Computed values

compound	space group	system	theory	result	expt.
K5NiAs2	P63/mmc, #194	-	DFT (PBE)	lattice constant a 5.763 Å; lattice constant c 18.92 Å	-
ScInN2	P4/mmm, #123	-	HSEsol	calculated band gap 1.71 eV	-
InAlN2	R3m, #160	under 8 GPa pressure	DFT (PBEsol)	volume 12.3 Å³ per atom	-
rutile GeO2	P42/mnm	-	DFT (PBEsol)	lattice constant a 4.428 Å; lattice constant c 2.884 Å; density 6.144 g/cm³; mean distance to the nearest neighbour 1.884 Å	a = 4.396 Å (298 K, X-ray powder diffraction), density 6.279 g/cm³ (rutile structure, 298 K)
Zr2Al3C4	P63/mmc	+2% uniaxial strain along [11-20]	DFT (PBE)	calculated band gap 0.00 eV	-
gallium(II) selenide (GaSe)	-	isolated sheet	DFT (PBEsol)	electron affinity 3.75 eV	-
PbSnTe2	R-3m	-	HSE06 hybrid DFT	calculated smallest direct gap 0.612 eV	-
VTaO4	P21	-	SCAN	largest spin moment on one atom 1.819 μB	-